compound; symmetry; method; remark; result; lab value
Co2VGa; Fm-3m, No. 225; revPBE+D3; -; "spin magnetic moment μS on the cobalt atom 0.92 Bohr magnetons; spin magnetic moment μS on the vanadium atom 0.22 Bohr magnetons"; -
LuCo3B2; P6/mmm, No. 191; r2SCAN+rVV10; -; spin magnetic moment μS on the cobalt atom 0.56 Bohr magnetons; -
hcp Co; -; B3LYP; -; spin magnetic moment μS on the cobalt atom 1.98 Bohr magnetons; ordered moment = 1.72 μB (for Co, 0 K, neutron diffraction)
orthorhombic CoP; -; vdW-DF3-opt2; -; spin magnetic moment μS on the cobalt atom 0.00 Bohr magnetons; -
CoS2; Pa-3, No. 205; vdW-DF-cx; -; spin magnetic moment μS on the cobalt atom 0.81 Bohr magnetons; ordered moment = 0.9 μB (pyrite type, for Co, neutron diffraction and NMR)
Co2Al5; P63/mmc, No. 194; B3LYP; -; spin magnetic moment μS on the cobalt atom 0.00 Bohr magnetons; -
cubic CoSe2; Pa-3; B3LYP; -; spin magnetic moment μS on the cobalt atom 1.13 Bohr magnetons; -
BaCoF4; Cmc21, No. 36; r2SCANh; -; spin magnetic moment μS on the cobalt atom 2.61 Bohr magnetons; ordered moment = 3.4 μB (for Co, 4.7 K)
rock-salt CoO; Fm-3m, No. 225; DFT (r2SCAN); -; spin magnetic moment μS on the cobalt atom 2.51 Bohr magnetons; ordered moment = 3.8 μB (for Co, bulk)
Heusler Co2FeGe; -; DFT (PBE); -; "spin magnetic moment μS on the cobalt atom 1.40 Bohr magnetons; spin magnetic moment μS on the iron atom 2.86 Bohr magnetons"; ordered moment = 2.56 μB (for Fe, 5 K, powder neutron diffraction)
Co3Sn2S2; R-3m; optB88-vdW; -; spin magnetic moment μS on the cobalt atom 0.35 Bohr magnetons; ordered moment = 0.33 μB (rhombohedral shandite, single crystal, for Co, 10 K, SQUID hysteresis loop)
Heusler Co2TiSi; -; revPBE+D3; -; "spin magnetic moment μS on the cobalt atom 1.00 Bohr magnetons; spin magnetic moment μS on the titanium atom 0.02 Bohr magnetons"; -
Heusler Co2MnSi; Fm-3m, No. 225; revTPSS; -; "spin magnetic moment μS on the cobalt atom 1.09 Bohr magnetons; spin magnetic moment μS on the manganese atom 2.87 Bohr magnetons"; ordered moment = 0.75 μB (Heusler, for Co), ordered moment = 3.57 μB (Heusler, for Mn)
YCo3B2; P6/mmm, No. 191; vdW-DF3-opt2; -; spin magnetic moment μS on the cobalt atom 0.00 Bohr magnetons; -
CoTiO3; R-3; DFT (PBEsol); -; spin magnetic moment μS on the cobalt atom 2.38 Bohr magnetons; ordered moment = 3.08 μB (ilmenite, for Co, 1.5 K, neutron powder diffraction)
trirutile CoTa2O6; -; PBE+D3; D3 may have made this false; spin magnetic moment μS on the cobalt atom 2.48 Bohr magnetons; -